SeAs2O6F2 (P-3, #147) | rVV10 | hole mass (harmonic mean over directions): 3.266 m_e | shear modulus (Hill average): 18.43 GPa | Young's modulus (Hill average): 45.69 GPa | elastic constant C11: 73.37 GPa | elastic constant C12: 14.44 GPa | elastic constant C13: 16.67 GPa
ordered Sn0.25Si0.25Ge0.5 (Pmn2_1, #31) | DFT-HSE06 | calculated band gap: 0.7 eV
Hf3In (Pm-3n, #223) | DFT-PBEsol | density of states within about 0.2 eV of the Fermi level: 0.861 states/eV per atom | shear modulus (Hill average): 61.35 GPa | Young's modulus (Hill average): 156.5 GPa | elastic constant C11: 236.5 GPa | elastic constant C12: 55.69 GPa | elastic constant C44: 47.11 GPa
TiNb3 (P4/mmm, #123) | revTPSS | volume: 17 Å³ per atom
ordered Sn0.3Si0.7 (I-4m2, #119), at p = 0.5 GPa | DFT-r2SCAN | change in volume: -0.664 %
SrZn2AlGe (Fmm2, #42) | DFT-HSE06 | calculated band gap: 0.0 eV
K2SnSTe2 (P3m1, #156) | WC | density of states within about 0.2 eV of the Fermi level: 0.653 states/eV per atom
ScSeF (C2/m), +2.25% biaxial strain in the (001) plane | rVV10 (remark: without LO-TO splitting) | top optical phonon: 364 cm⁻¹
VAu (Cmmm, #65) | DFT-PBEsol | volume: 15 Å³ per atom
Ti3Mo2Si2C7 (R3m), -1.5% biaxial strain in the (0001) plane | SevenNet-0 (machine-learned potential) | lowest optical phonon at the zone centre (negative if imaginary): 18.64 cm⁻¹
SiC (P3m1, #156), +3% (11-20) biaxial strain | DFT-r2SCAN | volume: 11 Å³ per atom [observed: unstrained SiC (R3m): volume 10.34 Å³/atom (diffraction)]
TiPdGe (P-62m, #189) | DFT-HSE06 | density of states within about 0.2 eV of the Fermi level: 0.233 states/eV per atom
CaMg5As4 (P-3m1, #164) | r2SCAN+rVV10 | mean electron mass: 0.37 electron masses
H2SO4 (C2/c, #15), at p = 3 GPa | rVV10 | volume: 10 Å³ per atom [observed: H2SO4 (C2/c) at ambient pressure: volume 11.15 Å³/atom (diffraction)]
Sb4Te4I3Cl (Cm, #8) | r2SCAN+rVV10+SOC (remark: doubtful: it includes the strain energy of another functional's geometry) | energy of formation: -0.4 eV per atom
In3B3As2Sb4 (P3m1, #156) | DFT-r2SCAN | volume: 24 Å³ per atom